Simulation summary

Pb7Ge9 (space group P3m1, No. 156) was studied in HSE06 hybrid DFT, where its theoretical bandgap energy equals 0.00 eV.
Within HSE06 hybrid DFT, LiO (space group C2/m, No. 12) is found to have a theoretical bandgap energy of 4.87 eV. When LiO (P63/mmc) is measured, the optical gap is 3.0 eV (powder, 295 K, UV/Vis diffuse reflectance).
RbLiCdO2 (space group P3m1, No. 156) was studied in r2SCAN meta-GGA, where its theoretical bandgap energy equals 1.76 eV.
Within DFT (PBEsol), Na2SrS2 (space group P-3m1, No. 164) (constrained to the Na2BaS2 lattice) is found to have a theoretical bandgap energy of 2.49 eV.
BeCu2 (space group I4/mmm) was studied in HSE06 hybrid DFT, where its theoretical bandgap energy equals 0.00 eV.
MgCl2 (space group P4_2/mnm, No. 136) was studied in B3PW91, where its theoretical bandgap energy equals 6.44 eV. Measurements on MgCl2 (R-3m) find a band gap of 9.2 eV.
Zr3Ti3CoSe2 (space group P-62m) was studied in DFT (PBEsol), where its theoretical bandgap energy equals 0.00 eV.
AcCuTeO6 (space group P312, No. 149) (shear strain of +1.2% between the [11-20] and [0001] directions) was studied in PBEsol0, where its theoretical bandgap energy equals 3.19 eV.
Within GW (G0W0 from PBE), HgSb2Se2Cl2 (space group C2/m, No. 12) (+2.4% equibiaxial strain in (001)) is found to have a theoretical bandgap energy of 1.54 eV.
tetradymite-type Te2Bi2Se (space group R-3m) was studied in PBEsol+D3, where its theoretical bandgap energy equals 0.00 eV. As measured, Te2Bi2Se (R-3m) has a band gap of 0.3 eV (n-type).
Within HSE06 hybrid DFT, La4Ga3Si5 (space group Cm, No. 8) (constrained to the Sc4Ga3Si5 lattice) is found to have a theoretical bandgap energy of 0.00 eV.
diamond (C) (uniaxial strain ∥ [111]: +1.2%) was studied in HSE06 hybrid DFT, where its theoretical bandgap energy equals 5.34 eV. In experiments on unstrained C (diamond, Fd-3m), the band gap is 5.48 eV (0 K).